DFT results

NaLi₂FeO₃ (P4₂/mnm) by PBE+U → largest on-site spin moment 3.010 Bohr magnetons
La₂Mn₂O₃Se₂ (I4/mmm) by MS2 → computed direct gap E_g,dir 1.306 eV
rocksalt strontium oxide by PET-OMAD-S (machine-learned potential) → isotropic shear modulus μ (Hill approximation) 55.85 GPa, E_VRH 138.4 GPa, C11 173.5 GPa, C12 45.70 GPa, C44 51.05 GPa [measured: shear modulus 59 GPa (rocksalt), Young's modulus 143 GPa (cubic, polycrystal, 293 K), C11 160.1 GPa (rock salt, single crystal), C12 43.5 GPa (rock salt, single crystal), C44 56 GPa (NaCl type, single crystal, 298 K)]
ordered Cd₀.₅Mg₀.₅Se (P3m1) by optB88-vdW (remark: doubtful: it includes the strain energy of another functional's geometry) → formation energy from the elements -0.96 eV atom⁻¹
RuGe (Pm3̄m), uniaxial [001] strain of -1.2% by LDA → volume 13.1 Å³ per atom
NiSi (P63/mmc) by PBE → formation energy from the elements -0.40 eV atom⁻¹ [measured: NiSi (Pnma): formation enthalpy -86.3 kJ/mol, or -0.447 eV/atom]
C₃Si₅ (Pm) by SevenNet-l3i5 (machine-learned potential) → formation energy from the elements 0.19 eV atom⁻¹
TiPt₂S₂Se₄, two-dimensional crystal by SCAN (remark: doubtful) → m_e* 0.94 mₑ
bromellite (beryllium oxide), uniaxial [112̄0] strain of +2% by HSE06@PBE → computed band gap 9.34 eV [measured: unstrained BeO (P63mc): band gap 10.4 eV]
pyrophanite (MnTiO3) (R-3) by PBEsol → hole effective mass (harmonic mean over directions) 2.221 mₑ, largest on-site spin moment 4.139 Bohr magnetons [measured: ordered moment 4.529 μB (for Mn, 5 K, neutron powder diffraction)]
NbW (Cmmm), uniaxial [010] strain of +1.5% by PBE (remark: without LO-TO splitting) → maximum zone-center phonon frequency (no LO-TO splitting) 225 cm-1
tetragonal CoFe, P = 7.5 GPa by PBE+D2 → net magnetic moment μ 2.25 μ_B/atom [measured: CoFe (CuZn type, Pm-3m) at ambient pressure: saturation moment per atom 2.35 μB (0 K, ordered state)]
CsO₃Cl (R3m), under biaxial strain of +0.75% in the (112̄0) plane by PBE (remark: without LO-TO splitting) → maximum zone-center phonon frequency (no LO-TO splitting) 877 cm-1
YAlSi₂O₇ (C2) by MACE-MPA-0 (machine-learned potential) (remark: without LO-TO splitting) → maximum zone-center phonon frequency (no LO-TO splitting) 950 cm-1
Cs₂SnBrClI₄ (I4mm), under biaxial strain of +3% in the (001) plane by r2SCAN → volume 44.0 Å³ per atom
Ta₂Se₅ (Cmmm) by PET-MAD-S 1.6 (machine-learned potential) → formation energy from the elements -0.51 eV atom⁻¹